{"formula": "Cu2TeS", "sg": "Cmc21", "xc": "PET-OMAD-S (machine-learned potential)", "ΔH_f [eV atom⁻¹]": 0.0}
{"formula": "Ga4AlN2As3", "sg": "R3m", "case": "(0001) plane strained biaxially by -0.5%", "xc": "PET-OMat-S (machine-learned potential)", "strain energy E_s [meV/atom]": 0.453, "average in-plane stress (σ_xx + σ_yy)/2 (tensile > 0) [GPa]": -0.790}
{"formula": "Ca3SeTe2", "sg": "Immm", "xc": "LDA", "volume [Å3/atom]": 28}
{"formula": "CuMn2InS4", "sg": "I-42m", "xc": "PBEsol", "theoretical electronic band gap [eV]": 1.0}
{"formula": "HfSnSSe3", "sg": "P3m1", "case": "at 4 gigapascals", "xc": "rev-vdW-DF2", "volume [Å3/atom]": 23}
{"formula": "RbVOCl4", "sg": "C2", "xc": "HSE06", "Debye temperature from elastic constants [K]": 119.6}
{"formula": "Zn4NiAu", "sg": "P4/mmm", "xc": "r2SCAN-L", "volume [Å3/atom]": 14}
{"formula": "WPd2", "sg": "Immm", "xc": "rev-vdW-DF2", "electronic density of states near the Fermi level (within about 0.2 eV) [states/eV per atom]": 0.576, "average Fermi velocity [10⁵ m/s]": 4.936}
{"formula": "hexagonal FeGe", "sg": "P6/mmm", "case": "(10-10) plane strained biaxially by +3%", "xc": "HSE06", "volume [Å3/atom]": 16, "lab value": "unstrained FeGe (P213): volume 12.89 Å³/atom (diffraction)"}
{"formula": "1T-PdSe2", "xc": "HSE06", "lowest zone-center optical phonon frequency (negative if imaginary) [cm⁻¹]": 147.3}
{"formula": "InGaSe2", "sg": "Cc", "xc": "PBEsol", "theoretical electronic band gap [eV]": 0.3}
{"formula": "Ca2Sb", "sg": "P4/nmm", "case": "lattice parameters set to Y2Sb values", "xc": "HSE06", "theoretical electronic band gap [eV]": 0.0}
{"formula": "NaAlSi", "sg": "P-6m2", "xc": "WC", "electronic density of states near the Fermi level (within about 0.2 eV) [states/eV per atom]": 0.246, "average Fermi velocity [10⁵ m/s]": 5.182}
{"formula": "Ta3FeRh2", "sg": "P4/mmm", "xc": "PBEsol", "lowest zone-center optical phonon frequency (negative if imaginary) [cm⁻¹]": 67.95}
{"formula": "1T-NbSe2", "sg": "P-3m1", "case": "at 8 gigapascals", "xc": "BEEF-vdW", "electronic density of states near the Fermi level (within about 0.2 eV) [states/eV per atom]": 0.524, "average Fermi velocity [10⁵ m/s]": 5.390}
{"formula": "Ba4CoCuO6", "sg": "C2/m", "xc": "HSE06", "ΔH_f [eV atom⁻¹]": -2.1}